Calculated properties

Task: estimate the DFT-LDA result for AsIn2P (I-42d) (remark: without LO-TO splitting).
Answer: highest zone-center phonon 326 cm-1

Q: What does WC give for KLiTe (P-6m2) (remark: without LO-TO splitting)?
A: The highest zone-center phonon is 371 cm-1.

Task: estimate the MACE-MPA-0 (machine-learned potential) result for L21 Co2SiTi (remark: without LO-TO splitting).
Answer: highest zone-center phonon 340 cm-1

Q: What does DFT (PBEsol) give for Ge2Si2TiV (F222) (remark: without LO-TO splitting)?
A: The highest zone-center phonon is 375 cm-1.

Task: estimate the r2SCAN+D3(BJ) result for Hf2Se4TaTe2 (P3m1) (remark: without LO-TO splitting).
Answer: highest zone-center phonon 233 cm-1

Task: estimate the DFT (PBEsol) result for Al3As3GaSb (P3m1) (-2.4% biaxial strain in the (0001) plane) (remark: without LO-TO splitting).
Answer: highest zone-center phonon 384 cm-1

Q: What does GFN1-xTB (tight binding) give for Ge3Si (R3m) (-1.5% biaxial strain in the (0001) plane) (remark: without LO-TO splitting)?
A: The highest zone-center phonon is 339 cm-1.

Q: What does DFT (PBEsol) give for H4TeY2 (R-3m) (remark: without LO-TO splitting)?
A: The highest zone-center phonon is 1149 cm-1.

Task: estimate the GFN1-xTB (tight binding) result for tetragonal PtS (-4.5% biaxial strain in the (100) plane, other dimensions held) (remark: without LO-TO splitting).
Answer: highest zone-center phonon 466 cm-1

Q: What does r2SCAN meta-GGA give for Ga3In2P3Sb2 (R3m) (remark: without LO-TO splitting)?
A: The highest zone-center phonon is 360 cm-1.

Q: What does EAM (force field) give for L10 FeNi (+3% uniaxial strain along [100]) (remark: without LO-TO splitting)?
A: The highest zone-center phonon is 523 cm-1.

Task: estimate the PET-MAD-S 1.6 (machine-learned potential) result for F6TaTl (R-3m) (remark: without LO-TO splitting).
Answer: highest zone-center phonon 668 cm-1

Q: What does DFT (PBEsol) give for MoV (Pm-3m) (remark: without LO-TO splitting)?
A: The highest zone-center phonon is 301 cm-1.

Q: What does rVV10 give for In2S3 (C2/m) (on the lattice of Sn2S3) (remark: doubtful: it relaxed to a cell whose proportions differ from the given one's by over 8%; without LO-TO splitting)?
A: The highest zone-center phonon is 262 cm-1.
Experimentally, unstrained In2S3 (tetragonal defect spinel, I41/amd) has a highest zone-centre phonon of 367 cm⁻¹ (Raman scattering).

Task: estimate the SevenNet-0 (machine-learned potential) result for In3NiPd2 (P-3m1) (on the lattice of Pd2PtIn3) (remark: without LO-TO splitting).
Answer: highest zone-center phonon 124 cm-1

Task: estimate the HSE06 hybrid DFT result for Z phase (CrNTa) (+1.5% biaxial strain in the (001) plane) (remark: without LO-TO splitting).
Answer: highest zone-center phonon 602 cm-1